Calculated properties

compound, space group, case, functional, remark, result, measured
orthorhombic BaScCuS3, "Cmcm, No. 63", -, DFT (PBEsol), -, E_form -1.7 eV atom⁻¹, -
rhombohedral SrNiSb2O6, "R3, No. 146", same cell size and shape as SrPdSb2O6, DFT (PBEsol), -, avg. NN distance r_NN 2.126 Å; mean bond length between the Ni site and its 6 nearest neighbours 2.275 Å, -
tetragonal La4Ag3Au, "P4/mmm, No. 123", -, BEEF-vdW, -, volume per atom 29 Å^3/atom, -
RbK5As2, P3m1, -, BEEF-vdW, -, volume per atom 41 Å^3/atom, -
monoclinic Ba2YBiO2Te3, "Cm, No. 8", -, MACE-MPA-0 (machine-learned potential), without LO-TO splitting, highest Γ-point phonon frequency 520 1/cm, -
trigonal CsZnCoH6, "P312, No. 149", -, DFT (LDA), -, lowest q = 0 optical phonon frequency ν_opt (minus sign if imaginary) 51.94 1/cm, -
trigonal HgGeSe, "P3m1, No. 156", -, rev-vdW-DF2, -, volume per atom 26 Å^3/atom, -
trigonal ordered In0.5Al0.5As, "P3m1, No. 156", "-3% biaxial strain in (11-20), no Poisson relaxation", evGW0@r²SCAN, -, calculated band gap E_g 1.6 eV, -
trigonal Ba2NiCu3Si2, "P3m1, No. 156", -, DFT (PBEsol), -, B_0 69 GPa, -
tetragonal MgSc2Ni, "P4/mmm, No. 123", -, DFT (PBEsol), -, D(E) averaged from about 0.2 eV below to about 0.2 eV above E_F 0.801 states/eV per atom; average Fermi velocity 3.822 10⁵ m/s, -
orthorhombic Ag12CuAu, "Cmmm, No. 65", -, DFT (PBEsol), -, D(E) averaged from about 0.4 eV below to about 0.4 eV above E_F 0.264 states/eV per atom, -
Sc4ZnC2Pb, P-6m2, -, DFT (r2SCAN), -, B_0 87 GPa, -
tetragonal CaInAlSe4, "I-4, No. 82", -, DFT (PBEsol), doubtful: it relaxed to a cell whose proportions differ from the given one's by over 8%, E_form -1.0 eV atom⁻¹, -
tetragonal Sr2Rh4NiSb3, "P-4m2, No. 115", -, DFT (r2SCAN), -, net magnetization 0.1 μB/atom, -
Pb2SnTi3O9, Cmmm, -, DFT (r2SCAN), -, directional harmonic mean hole mass ⟨1/m_h*⟩⁻¹ 0.501 m₀; median optical transition energy E_med 5.472 eV, -
NaCl-type GaTe, -, uniaxial strain ε = -0.5% along [110], PET-OMat-S (machine-learned potential), -, volume per atom 26 Å^3/atom, unstrained GaTe (C2/m): volume = 29.94 Å³/atom (diffraction)